First-principles data

When C2N4Si (space group Pn-3m, cubic) (biaxially strained by +1.2% in the (111) plane) is calculated with r2SCAN+rVV10, the mean atomic volume is 20.6 Å^3/atom.
When BeCaHP (space group P3m1, trigonal) is calculated with GGA-PBEsol, the mean atomic volume is 13.1 Å^3/atom.
We ran rVV10+SOC on C15 HfW2 (space group Fd-3m) and found that its mean atomic volume is 18.7 Å^3/atom. In the lab, HfW2 (Fd-3m) shows a volume of 18.23 Å³/atom (diffraction).
We ran SevenNet-l3i5 (machine-learned potential) on CeIn2 (space group Cmmm, orthorhombic) and found that its mean atomic volume is 26.2 Å^3/atom.
When CdPb4Se5 (space group I4/mmm, tetragonal) (biaxially strained by +2% in the (110) plane) is calculated with GGA-PBEsol, the mean atomic volume is 28.3 Å^3/atom.
We ran GGA-PBEsol on MgSr (space group Pm-3m, cubic) and found that its mean atomic volume is 35.2 Å^3/atom.
We ran r²SCAN on hcp Ru (space group P63/mmc) (+1.6% biaxial strain in the (0001) plane) and found that its mean atomic volume is 13.9 Å^3/atom. In the lab, unstrained Ru (P63/mmc) shows a volume of 13.55 Å³/atom (diffraction).
We ran r²SCAN on AgAl2LiSe4 (space group I-42m, tetragonal) and found that its mean atomic volume is 23.8 Å^3/atom.